Simulation summary

r2SCAN predicts that SrGeBr6 [No. 225] has a ΔHf of -1.15 eV atom⁻¹. MS2 gives Cs3SF [No. 221] a ΔHf of -1.65 eV atom⁻¹. r2SCAN gives HfZrO4 [I41/a] a ΔHf of -3.83 eV atom⁻¹. r2SCAN+D3(BJ) gives W2NbSe6 [No. 8] a ΔHf of -0.73 eV atom⁻¹. rVV10 gives Mo3VS8 [No. 194] a ΔHf of -0.97 eV atom⁻¹. r2SCAN+SOC predicts that TaNb2Mo3 [I4/mmm] (I4/mmm order with 67% unlike pairs) (remark: doubtful: it includes the strain energy of another functional's geometry) has a ΔHf of -0.16 eV atom⁻¹. r2SCAN predicts that Ti5W3C2N2 [C2] has a ΔHf of -0.77 eV atom⁻¹. r2SCAN+D3(BJ) gives Ga2Te2ClBr [No. 8] a ΔHf of -0.77 eV atom⁻¹. N12 gives PbCd2Se3 [No. 156] a ΔHf of -0.43 eV atom⁻¹. r2SCAN predicts that SnHfMoSe6 [No. 156] (remark: doubtful: it includes the strain energy of another functional's geometry) has a ΔHf of -0.75 eV atom⁻¹. MACE-MPA-0 (machine-learned potential) predicts that TiNiZn4Cd2 [No. 123] (remark: doubtful: it relaxed to a cell whose proportions differ from the given one's by over 8%) has a ΔHf of -0.02 eV atom⁻¹. PBEsol gives SrCrF6 [No. 166] a ΔHf of -3.05 eV atom⁻¹. PET-OMat-S (machine-learned potential) predicts that Ga5Al2Sb7 [No. 119] has a ΔHf of -0.14 eV atom⁻¹. r2SCAN gives Hg3Zn4S3Te4 [No. 160] a ΔHf of -0.42 eV atom⁻¹. r2SCAN predicts that Nb2ZrTaW4Si4 [No. 38] has a ΔHf of -0.39 eV atom⁻¹. N12 predicts that molybdenum tetraboride [No. 71] has a ΔHf of -0.27 eV atom⁻¹. PET-OMat-S (machine-learned potential) predicts that Ti2IrGa3 [No. 166] has a ΔHf of -0.47 eV atom⁻¹. r2SCAN gives Hg2GeTe4 [I-4] a ΔHf of -0.14 eV atom⁻¹. LDA predicts that NaBe2Zn2P3 [No. 166] (R-3m ordering, 100% unlike pairs) (remark: doubtful: it includes the strain energy of another functional's geometry) has a ΔHf of -0.24 eV atom⁻¹. LDA predicts that Tl3TeO3F3 [No. 146] has a ΔHf of -1.53 eV atom⁻¹. SOGGA gives Zr6FeAl2 [No. 189] a ΔHf of -0.32 eV atom⁻¹. r2SCAN gives PbGe4Se3Te2 [I4mm] a ΔHf of -0.17 eV atom⁻¹. mBEEF gives NbV3Rh12 [No. 229] (remark: doubtful: it includes the strain energy of another functional's geometry) a ΔHf of -0.50 eV atom⁻¹. r2SCAN gives vanadium aluminum carbide [No. 160] a ΔHf of -0.60 eV atom⁻¹. As measured, V2AlC (P63/mmc) has a formation enthalpy of -188.3 kJ/mol (298 K, from measured equilibrium temperature).